Q: What does rev-vdW-DF2 give for the zirconium tin sulfide Zr3SnS8 (Cm)?
A: The volume is 22.9 Å³ per atom.

Q: What does PET-OMat-S (machine-learned potential) give for CoNi2Al4 intermetallic (C2/m)?
A: The volume is 13.1 Å³ per atom.

Task: estimate the DFT-LDA result for the rubidium potassium copper hydride RbKCu2H4 (F-43m).
Answer: volume 13.0 Å³ per atom

Task: estimate the GGA-PBEsol result for the copper cadmium indium sulfide CuCd2InS4 (I-42m).
Answer: volume 22.6 Å³ per atom

Task: estimate the PET-OMAD-S (machine-learned potential) result for SnGe3C (Cm).
Answer: volume 19.6 Å³ per atom

Task: estimate the PET-MAD-S 1.6 (machine-learned potential) result for SrLaAgZn (Pm) (remark: doubtful: it relaxed to a cell whose proportions differ from the given one's by over 8%).
Answer: volume 29.2 Å³ per atom

Q: What does r²SCAN give for the thallium indium scandium oxide Tl3InSc4O8 (Pm)?
A: The volume is 17.8 Å³ per atom.

Task: estimate the r2SCAN+rVV10 result for TiIr2In intermetallic (P4/mmm).
Answer: volume 15.7 Å³ per atom

Task: estimate the GGA-PBEsol result for Nb2IrPd intermetallic (P4/mmm).
Answer: volume 15.7 Å³ per atom

Task: estimate the r²SCAN result for the indium gallium arsenide In4GaAs5 (R3m).
Answer: volume 27.4 Å³ per atom

Q: What does r²SCAN give for Ba2Si3 (Cmcm)?
A: The volume is 27.4 Å³ per atom.

In experiments on KNaNbOF5 (Pna21), the volume is 15.75 Å³/atom (153 K, diffraction).
Task: estimate the GGA-PBEsol result for KNaNbOF5 (P4/nmm).
Answer: volume 16.7 Å³ per atom

Q: What does HSE give for Ir4Rh6NiPt3 intermetallic (P1)?
A: The volume is 13.8 Å³ per atom.

Task: estimate the GGA-PBEsol result for Zr3GeSi (Cmmm).
Answer: volume 18.6 Å³ per atom

Q: What does MACE-MPA-0 (machine-learned potential) give for the strontium copper oxide SrCu2O2 (I41/amd)?
A: The volume is 15.1 Å³ per atom.

Q: What does SevenNet-l3i5 (machine-learned potential) give for NbMnRu2 intermetallic (C2/m)?
A: The volume is 14.9 Å³ per atom.

Q: What does r2SCAN+rVV10 give for wurtzite-stannite Cu2CdGeSe4?
A: The volume is 22.8 Å³ per atom.

Q: What does PET-OMat-S (machine-learned potential) give for MoCoSi (Pnma)?
A: The volume is 12.6 Å³ per atom.

Task: estimate the r²SCAN result for the copper bismuth oxide CuBi3O6 (P2/m).
Answer: volume 14.6 Å³ per atom

Task: estimate the SevenNet-0 (machine-learned potential) result for the molybdenum tungsten indium oxide MoWIn2O8 (P-1).
Answer: volume 12.7 Å³ per atom

Q: What does r²SCAN give for Co3NiAu2Cu2N2 (Fmmm)?
A: The volume is 11.5 Å³ per atom.

Q: What does PET-OMat-S (machine-learned potential) give for AgAu3Sn (Cm)?
A: The volume is 19.1 Å³ per atom.

Task: estimate the r²SCAN result for Sc2Ni3Cu3 intermetallic (R32).
Answer: volume 13.5 Å³ per atom

Task: estimate the r²SCAN result for Sc2FeRuCo4C2 (I4/mmm).
Answer: volume 11.6 Å³ per atom